Computed values

crystal	symmetry	system	functional	B_0 [GPa]	lab value
gallium aluminum arsenide GaAl2As3	P3m1, #156	keeping the GaAl2P3 lattice	SevenNet-0 (machine-learned potential)	104	-
HfNbO4	Pc	-	PET-OMat-S (machine-learned potential)	202	-
perovskite ZrBaS3	-	-	DFT (r2SCAN)	54	-
Ga5AlAs5Sb	P3m1	-	DFT (PBEsol)	65	-
potassium rubidium fluoride K3RbF4	Cmmm, #65	-	DFT (PBE)	28	-
Bi6TeSe5	P3m1, #156	-	PET-OMAD-S+D3(BJ) (machine-learned potential)	47	-
In5GaSbAs5	Cm	-	MACE-MPA-0 (machine-learned potential)	50	-
Mg4HgTe5	Imm2	-	PET-MAD-S 1.6+D3(BJ) (machine-learned potential)	37	-
yttrium scandium indium nitride YSc2InN4	I-4m2, #119	-	DFT (PBEsol)	188	-
zirconium molybdenum nitride ZrMoN2	Pmm2, #25	-	SevenNet-0 (machine-learned potential)	312	-
NaNbSe2	P63/mmc	-	DFT (PBE)	62	-
Hg5MgSe3Te3	P3m1, #156	-	PET-OMat-S (machine-learned potential)	36	-
calcium zinc oxide Ca3ZnO4	R-3m, #166	-	DFT (PBE)	116	-
barium manganese tantalum oxide Ba2MnTaO6	P4/mmm, #123	-	PET-OMat-S (machine-learned potential)	124	-
Hg6S3Se2Te	P3m1	-	Stillinger-Weber (force field)	56	-
Ge3Si3N8	R3, #146	-	DFT (LDA)	235	-
simple cubic Bi	-	-	DFT (r2SCAN)	51	Bi (R-3m): bulk modulus = 30 GPa
zincblende BeTe	-	-	GFN1-xTB (tight binding)	88	bulk modulus = 66.8 GPa (zinc blende (B3), powder, 300 K)
lithium silver chloride LiAgCl2	R3m, #160	-	PET-OMat-S+D3(BJ) (machine-learned potential)	28	-
rocksalt LaP	Fm-3m, #225	-	DFT (PBE)	73	bulk modulus = 67 GPa
AlInB2As4	R3m, #160	-	PET-MAD-S 1.6 (machine-learned potential)	82	-
cadmium mercury zinc selenide Cd2HgZnSe4	Cm, #8	-	PET-OMat-S (machine-learned potential)	46	-
Ba2TiNbO6	P4/mmm	-	SevenNet-0 (machine-learned potential)	155	-
Ga3AlAs4	P3m1	-	GFN1-xTB (tight binding)	55	-
Co-Ni-Fe compound Co2NiFe	I4/mmm, #139	-	EAM (force field)	162	-
L12 NiPt3	-	-	MACE-MPA-0 (machine-learned potential)	240	-
rocksalt VN	Fm-3m, #225	-	DFT (PBE)	315	VN (Fm-3m): bulk modulus = 267.7 GPa (film, from elastic constants measured by line-focus acoustic microscopy)
Al5GaP3Sb3	Cm, #8	-	PET-OMat-S (machine-learned potential)	58	-
gold copper oxide AuCu3O2	R-3m, #166	-	SevenNet-l3i5 (machine-learned potential)	80	-
lanthanum arsenide LaAs	F-43m, #216	-	DFT (LDA)	48	LaAs (Fm-3m): bulk modulus = 92 GPa
w-BN	-	-	DFT (PBE)	373	bulk modulus = 400 GPa (wurtzite, 300 K)
titanium niobium carbide TiNbC2	P4/mmm, #123	-	PET-OMAD-S (machine-learned potential)	256	-